DFT results

SnGeSi2Se8 in P3, trigonal
functional: r²SCAN
formation energy from the elements: -0.13 eV atom⁻¹

InBiPBr, 2D form, on the lattice of InBiPCl
functional: GGA-PBE
remark: doubtful
electron work function: 4.97 eV

Ca3PbF8 in Cmmm
functional: PBE+D3
calculated E_gap: 5.05 eV

Lu6AuIn in Pm-3, cubic
functional: AM05
density of electronic states g(E) within roughly 0.2 eV on either side of the Fermi level: 1.190 states/eV per atom

KNbO3 in Amm2, +1.5% shear strain between [001] and [010]
functional: GGA-PBE
ε∞ (isotropic average): 5.142
measured: unstrained KNbO3 (Amm2): electronic permittivity = 4.5 (single crystal, at 1060 nm, square of refractive index at 1.06 um)

Cr2TiS4 in C2/m, monoclinic, +2% uniaxial strain along [001], other dimensions held
functional: HSE
net magnetization: 0.86 μB/atom

Be3HgS2Te2 in R3m, rhombohedral
functional: GGA-PBE
orientationally averaged effective hole mass (harmonic average): 0.325 m₀
GH: 31.28 GPa
VRH-averaged elastic modulus E: 79.85 GPa
elastic stiffness coefficient c11: 98.38 GPa
elastic stiffness coefficient c12: 38.74 GPa

SnSb2S2Te2, 2D form, -0.5% biaxial strain in its plane
functional: PET-OMAD-S (machine-learned potential)
lowest Γ-point phonon frequency excluding acoustic modes (imaginary reported as negative): 24.89 1/cm

Ge2ZrSnO6 in R3m, rhombohedral
functional: GGA-PBEsol
V/N: 14.0 Å^3/atom

AgIn in P4/mmm, tetragonal, +1.2% biaxial strain in the (001) plane
functional: LDA
lowest Γ-point phonon frequency excluding acoustic modes (imaginary reported as negative): 80.36 1/cm

YSc3AlN5 in Imm2, orthorhombic, -1.2% biaxial strain in the (010) plane
functional: MACE-MPA-0 (machine-learned potential)
V/N: 11.4 Å^3/atom

Sb3AsSe3 in R3m, rhombohedral
functional: PET-MAD-S 1.6 (machine-learned potential)
formation energy from the elements: -0.09 eV atom⁻¹

beta-bismuth(I) iodide in C2/m, monoclinic, started as C2/m (form 1)
functional: PBE+D3(BJ)
formation energy from the elements: -0.50 eV atom⁻¹
measured: formation enthalpy = -13.33 kcal/mol (298 K)

ZnO in R-3m, on the lattice of NiO
functional: GGA-PBEsol
highest Γ-point phonon frequency of the simulation cell: 583.8 1/cm

Ba2SrZrTi2O9 in Cmmm, orthorhombic
functional: vdW-DF
formation energy from the elements: -3.48 eV atom⁻¹

V2SiN in P4/mmm, tetragonal
functional: PET-OMat-S (machine-learned potential)
remark: not the ground state
V/N: 11.8 Å^3/atom

EuCo6Sn6 in P6/mmm, hexagonal
functional: PBE+U
V/N: 16.9 Å^3/atom

Zn2SSe in P3m1, +2% uniaxial strain along [11-20]
functional: LDA
remark: without LO-TO splitting
highest Γ-point phonon frequency: 315 1/cm

MgZn7O8 in R3m, rhombohedral, -1.5% biaxial strain in the (10-10) plane
functional: GGA-PBE
V/N: 12.2 Å^3/atom

Pb10S9Se in C2/m, +3% uniaxial strain along [001]
functional: PET-OMAD-S (machine-learned potential)
V/N: 26.2 Å^3/atom

Ga7BAs8 in Pm, monoclinic
functional: r²SCAN
formation energy from the elements: -0.36 eV atom⁻¹

LaCu2 in P6/mmm, hexagonal, at 6 GPa
functional: GGA-PBEsol
density of electronic states g(E) within roughly 0.2 eV on either side of the Fermi level: 0.596 states/eV per atom
Fermi velocity averaged over the Fermi surface: 5.368 10⁵ m/s
free-carrier plasma energy averaged over all directions: 5.414 eV
ħω_p,ab: 5.782 eV
unscreened plasma frequency along c: 4.589 eV
ρ0λ averaged over transport directions: 10.49 10⁻¹⁶ Ω m²

TiNbAl2 in Amm2, orthorhombic
functional: SCAN
density of electronic states g(E) within roughly 0.4 eV on either side of the Fermi level: 0.593 states/eV per atom

Zr5C2N3 in R-3m, rhombohedral
functional: MACE-MPA-0 (machine-learned potential)
bulk elastic modulus: 258 GPa

In3GaSe4 in I422, tetragonal, on the lattice of In3GaTe4
functional: GGA-PBEsol
calculated E_gap: 0.28 eV

B-vanadia
functional: r²SCAN
average of the 6 shortest interatomic distances from the V site: 1.907 Å

beta-iron tetraphosphide, -4.5% biaxial strain in the (001) plane, other dimensions held
functional: PET-OMat-S (machine-learned potential)
elastic strain energy: 77.04 meV atom⁻¹
average in-plane stress (tensile positive): -21.44 GPa

silver indium ditelluride (AgInTe2) in P-4m2, tetragonal
functional: r²SCAN
calculated Eg^dir: 0.231 eV
measured: AgInTe2 (I-42d): smallest direct gap = 1.12 eV (300 K, absorption)

1T-stannic selenide in P-3m1, trigonal
functional: optB88-vdW
V/N: 27.5 Å^3/atom
measured: volume = 25.73 Å³/atom (diffraction)

MnCoPd3Ni3 in P-4m2, tetragonal
functional: GGA-PBEsol
a-axis length: 3.665 Å
unit cell dimension c: 7.399 Å
density: 10.18 g cm⁻³
mean NN distance: 2.534 Å
shortest Co–neighbor distance in the first coordination shell: 2.506 Å
maximum distance from Co to its first-shell neighbors: 2.592 Å

Cs4MnPd3F12 in R-3m, rhombohedral
functional: r²SCAN
calculated band gap on the k-point mesh, which may exceed the true gap (0 if below 0.1 eV): 1.33 eV

BeZn2S2Se in P3m1, trigonal
functional: PBEsol+D3(BJ)
orientationally averaged effective hole mass (harmonic average): 0.381 m₀